First-principles data

We ran PBEsol on the Sr-Li-Bi compound SrLiBi (space group No. 109) (remark: doubtful: the gap is so narrow that the bands may be inverted) and found that its hole effective mass (harmonic mean over directions) is 0.629 m_e.
When Sc2HfGaC (scandium hafnium gallium carbide) (space group No. 123) is calculated with PET-OMAD-S (machine-learned potential), the C44 is 71.91 GPa, the Poisson's ratio from the Hill-averaged bulk and shear moduli is 0.197, the polycrystalline longitudinal sound velocity is 5.776 km s⁻¹, the transverse acoustic velocity vT in polycrystalline form is 3.548 km s⁻¹ and the elastic Debye temperature θD is 451.9 K.
We ran PBEsol on Hf4C2SbP (space group P-6m2) and found that its lowest Γ-point phonon frequency excluding acoustic modes (imaginary reported as negative) is 70.89 1/cm, its phonon contribution to the basal-plane electrical resistivity at 300 K is 39.65 micro-ohm cm, its phonon-limited resistivity along the c axis at 300 K is 257.7 micro-ohm cm, its electron-phonon coupling constant λ is 0.666 and its 300 K electron mean free path is 3.593 nm.
When MgHfO3 (space group R3c) is calculated with PET-OMAD-S (machine-learned potential), the volume is 11.3 Å³/atom.
When ScSnTe3 (scandium tin telluride) (space group No. 162) is calculated with rVV10, the lowest Γ-point phonon frequency excluding acoustic modes (imaginary reported as negative) is 34.70 1/cm.
When PdGeS4 (space group No. 10) (at a pressure of 8 GPa) is calculated with LDA, the calculated bandgap energy is 0.00 eV.
We ran r2SCAN+D4 on Cs2CaCl2I2 (space group No. 139) and found that its volume is 40.6 Å³/atom.
When MgZnO2 (magnesium zinc oxide) (space group No. 123) (-0.5% uniaxial deformation along [110]) is calculated with revTPSS, the calculated bandgap energy is 1.63 eV. In the lab, MgZnO2 (alloy, P63mc) shows a band gap of 4.5 eV (film).
When Lu2ZnC (space group P63/mmc) is calculated with PBEsol, the C33 is 78.31 GPa, the C44 is 8.09 GPa, the Poisson's ratio from the Hill-averaged bulk and shear moduli is 0.379, the polycrystalline longitudinal sound velocity is 3.221 km s⁻¹, the transverse acoustic velocity vT in polycrystalline form is 1.422 km s⁻¹ and the elastic Debye temperature θD is 180.4 K.
When CuHg2GaSe4 (space group I-4) (+0.75% shear strain between [110] and [001]) is calculated with HSE06, the calculated lowest direct bandgap is 0.458 eV.
We ran HSE06+D3 on ZrCl4 (zirconium chloride) (space group No. 121) and found that its lowest Γ-point phonon frequency excluding acoustic modes (imaginary reported as negative) is 50.99 1/cm.
When MgCdGe2As4 (space group I-4) (-1% uniaxial strain along [100]) is calculated with PBE0, the volume is 24.9 Å³/atom.